{"formula": "YCo3P2", "sg": "P6/mmm", "xc": "r2SCAN", "V/N [Å³ per atom]": 13.1}
{"formula": "VFePb2O6", "sg": "P4/mmm, #123", "xc": "r2SCAN+U", "V/N [Å³ per atom]": 12.2}
{"formula": "Cd3K2Cl8", "sg": "R-3m, #166", "xc": "r2SCAN+rVV10", "V/N [Å³ per atom]": 28.4}
{"formula": "Mn4O3F2", "sg": "Pmma, #51", "xc": "r2SCAN+U", "V/N [Å³ per atom]": 12.9}
{"formula": "Ni3LiO4", "sg": "C2/m, #12", "xc": "r2SCAN+U", "V/N [Å³ per atom]": 8.8}
{"formula": "orthorhombic antimony selenide", "sg": "Pnma, #62", "xc": "r2SCAN+rVV10", "V/N [Å³ per atom]": 27.8, "observed": "volume 27.09 Å³/atom (diffraction)"}
{"formula": "Ga2Pt5Si", "sg": "Pbam, #55", "xc": "PBE", "V/N [Å³ per atom]": 15.2}
{"formula": "MnCaN2", "sg": "R-3m, #166", "xc": "r2SCAN+rVV10", "V/N [Å³ per atom]": 10.7}
{"formula": "CrB3P5", "sg": "P3m1, #156", "xc": "r2SCAN", "V/N [Å³ per atom]": 12.6}
{"formula": "TiPd2", "sg": "Immm", "xc": "r2SCAN", "V/N [Å³ per atom]": 15.2}
{"formula": "TiLiNaO3", "sg": "C2, #5", "xc": "HSE06", "V/N [Å³ per atom]": 10.1}
{"formula": "Hg7K2", "sg": "P-3m1, #164", "xc": "r2SCAN", "V/N [Å³ per atom]": 29.4}